Simulation summary

crystal  symmetry  case  theory  result  measured
MgZnO2  R3m  biaxially strained by +1.6% in the (0001) plane  DFT-PBEsol  strain normal to the (0001) plane -1.188 %  -
Sn4Se3S5  Cm  biaxially strained by +1.5% in the (001) plane  PBE+D3(BJ)  mean electron mass 0.36 m_e  -
HfVO4  P-4m2  at 20 GPa  DFT-PBE  largest spin moment on one atom 1.042 μB  -
Pb3Si5C4  P3m1  at 4 GPa  DFT (LDA)  calculated band gap 0.00 eV  -
TiNb4C2N3  R-3m  at 2.5 GPa  DFT-PBE  lattice constant a 3.110 Å; lattice constant c 38.28 Å; density 7.544 g/cm³; mean distance to the nearest neighbour 2.193 Å; shortest distance from N to its first shell of neighbours 2.199 Å; longest distance from N to its first shell of neighbours 2.239 Å  -
half-Heusler HfPdSn  F-43m  -  DFT-PBEsol  shear modulus (Hill average) 64.06 GPa; Young's modulus (Hill average) 166.5 GPa; elastic constant C11 208.1 GPa; elastic constant C12 103.6 GPa; elastic constant C44 73.42 GPa  -
rock-salt KCl  Fm-3m  -  DFT-HSE06  calculated band gap 6.46 eV  band gap 8.5 eV (NaCl type)
CaF2-type cobalt disilicide  -  biaxially strained by +1.6% in the (110) plane  PET-MAD-S 1.6 (machine-learned potential)  volume 12.7 Å³/atom  unstrained CoSi2 (Fm-3m): volume 12.87 Å³/atom (diffraction)